Computed values

PBEsol predicts that RuPbAs2 (R3m) (at 4 GPa) has a cell length a of 4.030 angstrom, a lattice parameter c of 20.13 angstrom, a mass density of 8.062 g cm⁻³, a ⟨dNN⟩ of 2.425 angstrom and a mean first-shell distance at the As site of 2.332 angstrom. rigid-ion Morse (force field) predicts that orthorhombic strontium zirconium oxide (Pnma) (-1.5% uniaxial strain along [010]) has an elastic strain energy of 2.872 meV per atom and an axial stress under uniaxial loading (tensile positive) of -4.449 GPa. r²SCAN0 gives NiPtHf2Ge2 (P-4m2) (+2% biaxial strain in the (001) plane, other dimensions held) a theoretical band gap of 1.3 eV. r2SCAN predicts that ZnTe (P6422) has a theoretical band gap of 1.0 eV. Experimentally, ZnTe (sphalerite, F-43m) has a band gap of 2.2 eV. PBEsol predicts that zinc blende titanium monocarbide (F-43m) has a mass density of 3.860 g cm⁻³, a ⟨dNN⟩ of 2.030 angstrom, a cell length a of 4.688 angstrom and a mean Ti-site bond distance (CN = 4) of 2.030 angstrom. Measurements on TiC (Fm-3m) find a density of 4.92 g/cm³ (298 K). PBEsol gives AgSbSSe (R3m) a theoretical lowest direct band-gap energy E_dir of 0.946 eV. PBEsol gives a freestanding sheet of WCrPb2Te6 a largest atomic spin magnetic moment of 2.603 Bohr magnetons. PBEsol predicts that ScLuAl2Se6 (P21/c) has an E_form of -1.1 eV per atom. LDA predicts that SnBaO2S (P4/mmm) (at 10 GPa) has a D(EF) of 0.044 states/eV per atom. PBE gives a freestanding sheet of GaLiSSe (on the lattice of InGaSSe) (remark: doubtful) an ionization potential of 3.5 eV. r2SCAN gives half-Heusler SnPtMn a density of electronic states g(E) within roughly 0.2 eV on either side of the Fermi level of 0.550 states/eV per atom, a mean Fermi speed of 6.768 10⁵ m/s, a spin polarisation near the Fermi level of -22.73 % and a largest atomic spin magnetic moment of 4.078 Bohr magnetons. Measurements on it find an ordered moment of 3.52 μB (cubic half-Heusler, for Mn, 2 K, powder neutron diffraction). PBE+D3(BJ) gives PtTaS4 (P2/m) a V/N of 19 Å3/atom.